First-principles data

r²SCAN predicts that CaGaAsO (space group P63mc) has a density of 4.418 g/cm³, a mean distance to the nearest neighbour of 2.126 Å, a lattice constant a of 3.897 Å, a lattice constant c of 11.47 Å and a mean distance from the Ga site to its first shell of neighbours of 1.869 Å.

TASK predicts that MgSn3O4 (space group Pmm2) has a hole mass (harmonic mean over directions) of 0.657 m_e.

GGA-PBEsol gives Hf3TiC4 (space group P4/mmm) (remark: without LO-TO splitting) a highest zone-center phonon frequency of 715 cm-1.

PET-OMAD-S (machine-learned potential) predicts that Ba2SrS3 (space group P-3m1) has an elastic constant C44 of 35.39 GPa, a Poisson's ratio (Hill average) of 0.267, a longitudinal speed of sound in a polycrystal of 4.388 km/s, a transverse speed of sound in a polycrystal of 2.474 km/s and an elastic Debye temperature of 263.5 K.

SevenNet-0 (machine-learned potential) predicts that hexagonal WC (space group P-6m2) has a lowest optical phonon at the zone centre (negative if imaginary) of 402.2 cm⁻¹.

GGA-PBEsol predicts that MgAg2SiSe4 (space group I-42m) has a volume of 24.6 Å³/atom.

LC-ωPBE gives TeBr3 (space group Cm) (under 2 GPa) a computed band gap of 7.26 eV.

GW (G₀W₀@r²SCAN) predicts that Sc2InYN4 (space group P4mm) has a computed smallest direct gap of 1.314 eV.

GGA-PBEsol gives Ru2RhNi (space group P2/m) (remark: without LO-TO splitting) a highest zone-center phonon frequency of 255 cm-1.

GGA-PBEsol gives SrNiCuGa (space group R3m) an elastic constant C13 of 21.75 GPa, an elastic constant C33 of 97.66 GPa, an elastic constant C44 of 14.50 GPa, a Drude plasma energy (mean over directions) of 5.463 eV, a Drude plasma energy (in the basal plane) of 6.370 eV and a Drude plasma energy (along c) of 2.896 eV.

r²SCAN predicts that CdZn5SSe5 (space group Cm) has a volume of 23.1 Å³/atom.

r²SCAN predicts that W3Zn2CdIn6 (space group Fmmm) (cell parameters taken from W3Zn2CdAl6) (remark: without LO-TO splitting) has a highest zone-center phonon frequency of 284 cm-1.

r²SCAN predicts that BaMgSbH (space group P3m1) has a lattice constant a of 4.759 Å, a lattice constant c of 5.259 Å, a density of 4.578 g/cm³ and a mean distance to the nearest neighbour of 2.346 Å.

HSE predicts that In3Al2P2Sb3 (space group R3m) (on the lattice of Ga3Al2P2Sb3) has a computed band gap of 0.00 eV.

HSE gives Zr4Zn3AgIn4 (space group Imm2) a computed band gap of 0.00 eV.

RPA@r²SCAN predicts that CsHF (space group C2/m) (remark: doubtful: it includes the strain energy of another functional's geometry) has a formation energy of -1.86 eV/atom.

PET-MAD-S 1.6 (machine-learned potential) gives Sc3ZnAl2 (space group P4/mmm) a bulk modulus of 73 GPa.

HSE12+SOC gives Cd2Y6Ga3Si (space group I4mm) a density of states within about 0.4 eV of the Fermi level of 0.398 states/eV per atom.

MACE-MPA-0 (machine-learned potential) gives Ta2VPt (space group P4/mmm) a volume of 16.3 Å³/atom.

DD-RSH-CAM gives CsHS (space group P21/m) (biaxial ε∥ = -1%, (010) plane) a computed smallest direct gap of 6.028 eV.

HSE gives WC-type MoP (biaxial ε∥ = -3%, (11-20) plane) a volume of 13.6 Å³/atom. In the lab, unstrained MoP (P-6m2) shows a volume of 14.35 Å³/atom (diffraction).

r²SCAN gives PbCl2 (space group Fm-3m) a highest zone-centre vibration of the computed cell of 179.6 cm⁻¹.

evGW0@r²SCAN predicts that Na2CdSnS3Se (space group Cm) has a computed band gap of 3.04 eV.

GGA-PBEsol gives MgZn2SSe2 (space group Cm) a static dielectric constant of 8.9.

PBEsol+DMFT gives Co2AgAl3 (space group P4/mmm) a largest lasting moment of a d shell in the paramagnet of 0.207 μB, a largest instantaneous moment of a d shell of 1.317 μB and a mass enhancement of the quasiparticles of 1.370.

HSE gives LuInB2O6 (space group R-3) a computed smallest direct gap of 6.120 eV.

SevenNet-0 (machine-learned potential) gives CdB2PbO6 (space group R-3) an elastic constant C44 of 30.98 GPa, a Poisson's ratio (Hill average) of 0.327, a longitudinal speed of sound in a polycrystal of 4.934 km/s, a transverse speed of sound in a polycrystal of 2.502 km/s and an elastic Debye temperature of 366.6 K.

GGA-PBEsol predicts that BaO2 (space group Cmcm) (remark: doubtful) has a lattice constant a of 5.994 Å.

GGA-PBEsol predicts that kesterite Cu2ZnGeS4 (space group I-4) has a lowest optical phonon at the zone centre (negative if imaginary) of 80.51 cm⁻¹, a mean lattice thermal conductivity at 300 K of 11.29 W/(m K), a lattice thermal conductivity across the c axis at 300 K of 11.28 W/(m K), a lattice thermal conductivity along the c axis at 300 K of 11.30 W/(m K) and a mean lattice thermal conductivity at 300 K with a single isotope of each element of 11.47 W/(m K).

DFT-LDA predicts that MgHfF6 (space group R-3) (cell parameters taken from MgTiF6) (remark: doubtful: it relaxed to a cell whose proportions differ from the given one's by over 8%) has a lowest optical phonon at the zone centre (negative if imaginary) of 124.2 cm⁻¹.

MS-B86bl gives LuScSe2 (space group P4/mmm) (remark: doubtful: the cell isn't fully relaxed) a formation energy of -1.54 eV/atom.

PET-OMat-S (machine-learned potential) gives BaPt4Mg (space group F-43m) a longitudinal speed of sound in a polycrystal of 3.279 km/s, a transverse speed of sound in a polycrystal of 1.089 km/s and an elastic Debye temperature of 136.2 K.